Within MACE-MPA-0 (machine-learned potential), Ga2 Lu1 O6 Y1 (space group Imm2, No. 44) is found to have a volume of 11 Å³ per atom.
Within DFT (PBE), L12 LuAl3 is found to have a Poisson's ratio (Hill average) of 0.193, a longitudinal speed of sound in a polycrystal of 5.313 km/s, a transverse speed of sound in a polycrystal of 3.278 km/s and an elastic Debye temperature of 406.4 K.
Ge4 Hf1 N8 Si1 (space group C2/m, No. 12) (-0.75% uniaxial strain along [001]) was studied in DFT (PBE), where its mean electron effective mass equals 0.22 electron masses.
Within DFT (PBE), PbSnSe2 (space group R-3m) is found to have a lowest optical phonon at the zone centre (negative if imaginary) of 12.41 cm⁻¹.
Fe1 Ni5 (space group P-3m1, No. 164) (+1.2% uniaxial strain along [0001]) was studied in PET-OMat-S (machine-learned potential), where its energy relative to the unstrained cell equals 1.542 meV/atom and its uniaxial stress, positive in tension equals 3.733 GPa.
A two-dimensional structure of S4 Sn1 Ti1 was studied in DFT (PBEsol), where its work function equals 6.3 eV.
Cu1 Nd2 S4 (space group I4/mmm, No. 139) was studied in PET-OMat-S (machine-learned potential), where its volume equals 21 Å³ per atom.
A sheet of BiSbSe3 was studied in HSE06@PBE (remark: doubtful), where its electron affinity equals 4.9 eV.
Pt1 Se1 (space group F-43m, No. 216) was studied in DFT-LDA (remark: doubtful: it includes the strain energy of another functional's geometry), where its energy relative to the P42/m structure equals 356.1 meV/atom.
Ga2 Zr3 (space group P4/mbm, No. 127) was studied in DFT (PBEsol), where its calculated band gap equals 0.0 eV.
Measurements on MgCl2 (R-3m) find a volume of 21.88 Å³/atom (diffraction). α-MgCl2 was studied in DFT-LDA, where its volume equals 21 Å³ per atom.
Cd1 Hg2 Se1 Te2 (space group Imm2, No. 44) was studied in DFT (PBEsol), where its volume equals 32 Å³ per atom.